DFT results

ScGe (space group No. 62) by r2SCAN+SOC -> electronic DOS in a window of about ±0.2 eV centered on the Fermi energy 0.423 states/eV per atom
AlHfNbO6 (space group No. 102), neutral Nb on the Hf site, 36-atom cell, chemical potentials of the pure elements by LDA (remark: doubtful: it includes the strain energy of another functional's geometry) -> E_form 2.89 eV
Sn7Ge2Si5 (space group No. 44), Bi dopant on a Sn site (site 6 of 7), sublattice concentration 1/14 by MS1 -> electronic DOS in a window of about ±0.4 eV centered on the Fermi energy 0.205 states/eV per atom
L10 FeNi (space group P4/mmm) by EAM (force field) -> bulk modulus K 345 GPa
CoC4N2H8O4 (space group No. 12), neutral C vacancy (3-fold site), 38-atom supercell by r2SCAN+D3(BJ) -> average displacement of first-nearest-neighbor atoms away from the defect site -1.108 angstrom, maximum atomic displacement in the host lattice 1.327 angstrom
Zr5In (space group No. 65), (100) surface plane, 8.8 Å thick film by r2SCAN -> work function 3.83 eV
wilkmanite (Ni3Se4), (001) surface plane, 15.8 Å thick film by r2SCAN -> theoretical band gap Eg 0.00 eV; vs measured: bulk Ni3Se4 (C2/m): band gap 0 eV (metallic, no gap)
Cd2Hg2SSe3 (space group No. 160) by revTPSS -> theoretical HOMO-LUMO gap 0.000 eV